{"formula": "YSc4InN6", "sg": "Cm, monoclinic", "xc": "GGA-PBEsol", "volume [Å³/atom]": 11.9}
{"formula": "brookite (titanium dioxide)", "case": "(010) biaxial strain, ε = +0.8%", "xc": "Buckingham (force field)", "volume [Å³/atom]": 10.6, "measured": "unstrained TiO2 (Pbca): volume = 10.72 Å³/atom (diffraction)"}